HSE06+D3(BJ) gives the point defect Be_As in Sb2AsS2 (space group C2/m) (sublattice concentration 1/6) a calculated largest gap near E_F of 0.811 eV.

Measurements on undoped AlAs (F-43m) find a band gap of 2.16 eV (approximate). DD-RSH-CAM gives the point defect Fe_Al in zincblende AlAs (space group F-43m) (sublattice concentration 1/27) (remark: doubtful: the step to a band edge, which was taken from another method's bands, may not hold here) a calculated largest gap near E_F of 2.292 eV and a calculated occupied-unoccupied gap of 2.292 eV.

LDA gives the point defect La_Ba in BaN6 (space group P2_1/m) (sublattice concentration 1/4) a calculated largest gap near E_F of 3.433 eV and a calculated occupied-unoccupied gap of 0.000 eV.

r²SCAN gives Ga2AlAs3 (space group I-4m2) a calculated largest gap near E_F of 1.372 eV and a calculated occupied-unoccupied gap of 1.372 eV.

GW (G0W0@r²SCAN) gives a neutral As vacancy in Al4P3As (space group Amm2) (32-atom cell) a calculated largest gap near E_F of 1.059 eV.

HSE06 gives a neutral Se vacancy (site 6 of 7) in W3MoSSe7 (space group Pm) (24-atom cell) a calculated largest gap near E_F of 0.612 eV and a calculated occupied-unoccupied gap of 0.612 eV.

DD-RSH-CAM gives Na2BiSbTe4 (space group P2/m) a calculated largest gap near E_F of 1.283 eV and a calculated occupied-unoccupied gap of 1.283 eV.

As measured, undoped YCu3Se3 (trigonal, P-3) has a band gap of 0.88 eV (thermal gap from conductivity). DD-r²SCANH gives Mg substituting for Cu in YCu3Se3 (space group R-3) (1 in 12) (remark: doubtful) a calculated largest gap near E_F of 1.709 eV, a net magnetic moment of the simulation cell (spin only) of 0.250 μB and a maximum local spin moment of 0.048 μB.

r²SCAN+rVV10 predicts that Sb substituting for S (site 1 of 3) in La3NiInS7 (space group P63) (1 in 14) (remark: not the ground state; doubtful) has a calculated largest gap near E_F of 0.658 eV.

PBEsol+D3 predicts that the point defect O_F (next to 8 F, 1 La, 1 Na and 2 Sr) in NaSrLaF6 (space group P3) (5.56% O doping) has a calculated largest gap near E_F of 4.535 eV and a calculated occupied-unoccupied gap of 0.698 eV.

r²SCAN gives Ag3AsS4 (space group I-42m) a calculated largest gap near E_F of 0.773 eV and a calculated occupied-unoccupied gap of 0.773 eV.

HSE06 gives the point defect As_Sb in ordered Ga0.5Al0.5P0.75Sb0.25 (space group Amm2) (sublattice concentration 1/4) a calculated largest gap near E_F of 1.235 eV and a calculated occupied-unoccupied gap of 1.235 eV.

mTASK gives the point defect Br_Te (site 3 of 3) in Ag3PTe4 (space group Pmn2_1) (12.5% Br doping) a calculated largest gap near E_F of 0.542 eV and a calculated occupied-unoccupied gap of 0.000 eV.

r²SCAN gives the point defect Zn_Li in LiFeTi2O6 (space group R3) (sublattice concentration 1/4) (remark: not the ground state) a calculated largest gap near E_F of 1.740 eV and a calculated occupied-unoccupied gap of 0.000 eV.

Experimentally, undoped ZnTe (F-43m) has a band gap of 2.26 eV (bulk). HSE06 predicts that the point defect Ga_Zn in ZnTe (space group P6_422) (sublattice concentration 1/12) has a calculated largest gap near E_F of 0.649 eV and a calculated occupied-unoccupied gap of 0.000 eV.

PBEsol0 predicts that Li3RhH4 (space group Cmcm) has a calculated largest gap near E_F of 1.738 eV and a calculated occupied-unoccupied gap of 1.738 eV.

vdW-DF-cx gives the point defect Pb_Ge in scheelite ZrGeO4 (sublattice concentration 1/4) a calculated largest gap near E_F of 2.674 eV and a calculated occupied-unoccupied gap of 2.674 eV.

HSE06 gives a neutral S-on-Ge antisite (site 1 of 4) in SnGe4S2Te3 (space group Cm) (30-atom cell) a calculated largest gap near E_F of 0.252 eV and a calculated occupied-unoccupied gap of 0.000 eV.

r²SCAN+D4 predicts that the point defect Va_Zn⁰ (site 1 of 4) in Zn6S5Te (space group R3) (supercell of 24 atoms) (remark: doubtful: the moment doesn't fit the electron count, so bands are partly filled on this k-mesh) has a calculated largest gap near E_F of 1.990 eV and a calculated occupied-unoccupied gap of 0.000 eV.

HSE06 gives Rb2TeO4 (space group I4/mmm) a calculated largest gap near E_F of 2.910 eV and a calculated occupied-unoccupied gap of 2.910 eV.

HSE06+D3(BJ) predicts that Na2MgH4S2O8 (space group P-1) has a calculated largest gap near E_F of 6.756 eV and a calculated occupied-unoccupied gap of 6.756 eV.

HSE06 gives Si2C3 (space group Cm) a calculated largest gap near E_F of 1.440 eV and a calculated occupied-unoccupied gap of 1.440 eV.

HSE06 gives Ca2HgI4 (space group R-3m) a calculated largest gap near E_F of 3.874 eV and a calculated occupied-unoccupied gap of 3.874 eV.

BEEF-vdW predicts that the point defect Cu_i⁰ in BeCu2Cl4 (space group I-42m) (supercell of 35 atoms) has a calculated largest gap near E_F of 1.101 eV and a calculated occupied-unoccupied gap of 0.124 eV.

r²SCAN predicts that Sn substituting for Si in Cu2CdSiSe4 (space group Pmn21) (1 in 4) has a calculated largest gap near E_F of 0.555 eV and a calculated occupied-unoccupied gap of 0.555 eV.

HSE06 gives the point defect Pb_In in AgIn2SbTe2 (space group Cm) (sublattice concentration 1/12) a calculated largest gap near E_F of 0.392 eV and a calculated occupied-unoccupied gap of 0.000 eV.

HSE06 gives Ge6S3SeTe2 (space group P1) a calculated largest gap near E_F of 0.413 eV and a calculated occupied-unoccupied gap of 0.413 eV.

Experiment gives undoped Ag2CdSiS4 (Pmn21) a band gap of 2.56 eV (powder, diffuse reflectance). B3PW91 predicts that the point defect Sb_Si in wurtz-stannite Ag2CdSiS4 (sublattice concentration 1/4) (remark: doubtful) has a calculated largest gap near E_F of 1.068 eV.

HSE06 predicts that the point defect Va_Sc⁰ (site 2 of 2) in YSc4In3N8 (space group P2/m) (supercell of 32 atoms) has a calculated largest gap near E_F of 1.547 eV, a calculated occupied-unoccupied gap of 0.000 eV and a maximum local spin moment of 0.398 μB.

HISS+SOC predicts that Zr2SnPtSe8 (space group P3m1) has a calculated largest gap near E_F of 0.653 eV and a calculated occupied-unoccupied gap of 0.653 eV.

In the lab, undoped SiO2 (quartz, P3121) shows a band gap of 9.0 eV (approximate). HSEsol predicts that the point defect Pt_Si in SiO2 (space group P6_322) (sublattice concentration 1/12) has a calculated largest gap near E_F of 3.322 eV and a calculated occupied-unoccupied gap of 2.552 eV.

HSE06 predicts that the point defect Bi_Te in Ga2SnTe (space group I-42d) (sublattice concentration 1/10) has a calculated largest gap near E_F of 0.467 eV and a calculated occupied-unoccupied gap of 0.000 eV.